Computed values

Task: estimate the GGA-PBEsol result for UPtSn (F-43m, cubic).
Answer: magnetic moment per atom 0.67 Bohr magnetons per atom

Task: estimate the GGA-PBEsol result for Mn3B4 (Immm, orthorhombic).
Answer: magnetic moment per atom 0.65 Bohr magnetons per atom

Q: What does MS-B86bl give for Ti3Ag3Au (Cmmm, orthorhombic) (-2.4% biaxial strain in the (010) plane)?
A: The magnetic moment per atom is 0.11 Bohr magnetons per atom.

Q: What does GGA-PBEsol give for CsUAgSe3 (Cmcm)?
A: The magnetic moment per atom is 0.33 Bohr magnetons per atom.

Task: estimate the AM05+U result for CaEuFe4Si4 (Cmmm, orthorhombic) (-3% biaxial strain in the (010) plane).
Answer: magnetic moment per atom 1.03 Bohr magnetons per atom

Task: estimate the WC result for LiCrSe2 (R-3m, rhombohedral).
Answer: magnetic moment per atom 0.75 Bohr magnetons per atom

In experiments on Co (P63/mmc), the saturation moment per atom is 1.7 μB (bulk).
Task: estimate the DFT-LDA result for hcp cobalt (P63/mmc, hexagonal) (spins parallel).
Answer: magnetic moment per atom 1.50 Bohr magnetons per atom

Q: What does DFT-LDA give for CdMnTe2 (Cm, monoclinic) (-1% biaxial strain in the (001) plane)?
A: The magnetic moment per atom is 0.00 Bohr magnetons per atom.

When unstrained BaFeO3 (cubic perovskite, Pm-3m) is measured, the saturation moment per atom is 0.7 μB (powder, in a saturating field, magnetisation).
Q: What does r2SCAN meta-GGA give for cubic perovskite BaFeO3 (-2.4% uniaxial strain along [111])?
A: The magnetic moment per atom is 0.80 Bohr magnetons per atom.

Task: estimate the GGA-PBEsol result for Li2EuGeS4 (I-42m, tetragonal) (-0.75% biaxial strain in the (100) plane).
Answer: magnetic moment per atom 0.88 Bohr magnetons per atom

Experimentally, unstrained NbCo2Al (Fm-3m) has a saturation moment per atom of 0.338 μB (at 4.2 or 5 K).
Q: What does GGA-PBEsol give for Heusler NbCo2Al (-1.5% uniaxial strain along [001])?
A: The magnetic moment per atom is 0.50 Bohr magnetons per atom.

Task: estimate the r2SCAN meta-GGA result for BaSrCrSnO6 (F-43m, cubic) (+3% biaxial strain in the (001) plane).
Answer: magnetic moment per atom 0.20 Bohr magnetons per atom